Computed values

MoCrSi4 (molybdenum chromium silicide) (C2/m) | PBE | density of states within about 0.4 eV of the Fermi level 0.151 states/eV per atom
AlBN2 (P-4m2) | WC | calculated widest gap near the Fermi level 2.974 eV | calculated gap between filled and empty levels 2.974 eV
HfTaNbC3 (hafnium tantalum niobium carbide) (Imm2), neutral hafnium antisite on the tantalum site, supercell size: 30 atoms, reference: pure elements | MS2 (remark: doubtful: it includes the strain energy of another functional's geometry) | defect formation energy -0.90 eV
In2AlN3 (indium aluminum nitride) (Cmc2_1), neutral indium-site vacancy (site 2 of 2), supercell size: 24 atoms, reference: pure elements | MACE-MPA-0 (machine-learned potential) | defect formation energy 5.52 eV
Ga5P2As3(100) slab (Imm2), 3.9 Å slab | PBEsol | calculated smallest direct gap 1.640 eV; vs measured: bulk GaAs0.6P0.4 (alloy, F-43m): band gap 1.91 eV (300 K)
Al2GaAs3 (aluminum gallium arsenide) (I-4m2), (100) surface, 4.0 Å slab | PBEsol | mean distance to the nearest neighbour 2.404 Å | distance between the film's outermost nuclei 3.176 Å | shortest distance between two atoms 2.397 Å
Cs2TiCl3Br3(11-20) slab (R3m), 7.4 Å slab | HSE06 | calculated smallest direct gap 3.141 eV
GeAsSe (Pnna), 2D sheet, 2-layer stack | HSE06 | electron affinity 3.70 eV